DFT results

Q: What does HSE06 hybrid DFT give for Sb2SeTe2 [R3m]?
A: The calculated band gap is 0.32 eV.
Measurements on Sb2SeTe2 (alloy, R-3m) find a band gap of 0.24 eV (300 K, infrared transmission).

Q: What does DFT (PBEsol) give for GaN3ScY [Imm2]?
A: The calculated band gap is 0.87 eV.

Task: estimate the r2SCAN meta-GGA result for TiNb2N3 [I4/mmm] (on the lattice of HfNb2N3).
Answer: calculated band gap 0.00 eV

Q: What does DFT (PBE) give for Ba2La2MnO6 [I4/mmm]?
A: The calculated band gap is 0.00 eV.

Task: estimate the DFT-LDA result for PdSi2Ti [P2_1/m] (+2.4% equibiaxial strain in (100), other strain components zero).
Answer: calculated band gap 0.00 eV

Q: What does WC give for ordered In0.5Al0.5P0.75As0.25 [Pmm2]?
A: The calculated band gap is 1.25 eV.

Task: estimate the HSE06 hybrid DFT result for CdHgSe3Zn [P3m1].
Answer: calculated band gap 0.89 eV

Q: What does GW (G0W0@PBE) give for Al2GaO6Sc [R3]?
A: The calculated band gap is 6.48 eV.

Task: estimate the HSE06@PBE result for Mo2S6W [Cm] (+0.75% axial strain in the [010] direction).
Answer: calculated band gap 1.30 eV

Task: estimate the GW (G0W0@PBE) result for GaAl3N4 [Pm].
Answer: calculated band gap 5.03 eV
Experiment gives Al0.75Ga0.25N (alloy, wurtzite, P63mc) a band gap of 5.25 eV (film, 300 K, deep-UV photoluminescence).

Task: estimate the SCAN result for Hf2O8VZr [Cmmm].
Answer: calculated band gap 0.53 eV

Task: estimate the GW (G0W0@PBE) result for common salt.
Answer: calculated band gap 8.18 eV
When NaCl (Fm-3m) is measured, the band gap is 9.0 eV (approximate, optical absorption).